Simulation summary

Crystal; Symmetry; System; Functional; Remark; Magnetic moment per atom [μ_B/atom]; measured
SnNiO3; No. 148; ε_[11-20] = -2.25%, uniaxial; DFT-r2SCAN; -; 0.40; -
Co2MnNiB2; Fmm2; +1.5% shear strain between [001] and [100]; AM05; -; 0.81; -
PdIr2Cr3Zr6; No. 65; -; r2SCAN+rVV10; -; 0.27; -
AuFeF6; No. 148; +1.6% biaxial strain in (10-10), no Poisson relaxation; DFT-r2SCAN; -; 0.38; -
L12-ordered Pt3Co; -; shear strain of +2.4% between the [110] and [001] directions; DFT-r2SCAN; -; 0.77; unstrained Co0.25Pt0.75 (Pm-3m): saturation moment per atom = 0.7 μB
HgMn3S3Te; No. 25; cell parameters taken from Mg3HgS3Te; DFT-PBEsol; -; 1.86; -
Mn2CoAl; F-43m; +1% uniaxial strain along [001]; HLE17; -; 2.06; unstrained Mn2CoAl (F-43m): saturation moment per atom = 0.4825 μB (polycrystal, spontaneous magnetisation from isotherms at 2 K up to 10 T)
antiperovskite InCo3N; -; -; DFT (LDA); -; 0.44; -
SnIrBaO6; No. 149; cell parameters taken from BaIrGeO6; mBEEF; -; 0.33; -
La3FeNiAu2; Cm; -; rev-vdW-DF2; not the ground state; 0.22; -
Mo2CrK3O6; No. 12; -; DFT (LDA); not the ground state; 0.25; -
FePSe; No. 31; -; DFT-PBEsol; -; 0.22; -